Ge2CO2 in #119
functional: r2SCAN+D3(BJ)
atomic volume: 11.8 Å^3/atom

FeB in #141
functional: PBE
DOS within ~0.2 eV of EF: 0.676 states/eV per atom
spin polarization P close to the Fermi level: -67.70 %
maximum spin magnetic moment on a single atom: 1.418 μ_B
ΔE relative to Pnma: -8.63 meV atom⁻¹
observed: FeB (Pnma): ordered moment 1.1 μB (for Fe, 4 K, magnetisation)

TlRu2Li in #139
functional: PBE
E_f: 0.43 eV per atom

PbZnO2 in #99, under an applied pressure of 3 GPa
functional: PBE+U
atomic volume: 15.2 Å^3/atom

21R-SiC, +3.6% (0001) biaxial strain
functional: EDIP (force field)
atomic volume: 10.9 Å^3/atom
observed: unstrained SiC (P3m1): volume 10.34 Å³/atom (diffraction)

CoPt2NiAl4 in Pm
functional: PBE
atomic volume: 14.0 Å^3/atom

PbGeC2 in #115, uniaxially strained by -1% along [110]
functional: PBE
atomic volume: 15.5 Å^3/atom

cubic GaLaO3, under an applied pressure of 4 GPa
functional: PW91
theoretical direct band gap: 3.707 eV
observed: GaLaO3 (Pnma) at ambient pressure: band gap 4.4 eV

MoCrN2 in #164, -1.2% (0001) biaxial strain
functional: r2SCAN
remark: doubtful
DOS within ~0.2 eV of EF: 0.637 states/eV per atom
average Fermi velocity: 4.632 10⁵ m/s

NbSn2VTe8 in #10
functional: PBE+D3(BJ)
density: 6.963 g/cm3
⟨dNN⟩: 2.845 angstrom
a: 6.718 angstrom
unit-cell parameter b: 3.919 angstrom
unit cell dimension c: 12.70 angstrom
angle between the a and c axes of the conventional cell: 90.59 °

V2ScN2Br in #187
functional: optB88-vdW
DOS within ~0.2 eV of EF: 0.761 states/eV per atom

L12 Fe3Ge
functional: r2SCAN
magnetic moment: 1.87 μ_B/atom
observed: saturation moment per atom 1.65 μB (cubic)

W2MoO9 in P-3m1, +0.8% uniaxial strain along [0001]
functional: PBEsol
mean ε_trans: -0.295 %

Cr2AgK3O8 in #164, same cell size and shape as K3NaCr2O8
functional: PBE
remark: without LO-TO splitting
maximum zone-center phonon frequency (no LO-TO splitting): 957 1/cm

Sb2S3 in #166, (0001) plane strained biaxially by +1%, remaining dimensions unchanged
functional: LDA
theoretical direct band gap: 0.173 eV
observed: unstrained Sb2S3 (Pnma): smallest direct gap 1.72 eV (single crystal, optical absorption)

Mn3CoCu2O8 in #13
functional: PBE+U
a: 5.959 angstrom
unit-cell parameter b: 6.016 angstrom
unit cell dimension c: 10.28 angstrom
angle between the a and c axes of the conventional cell: 125.2 °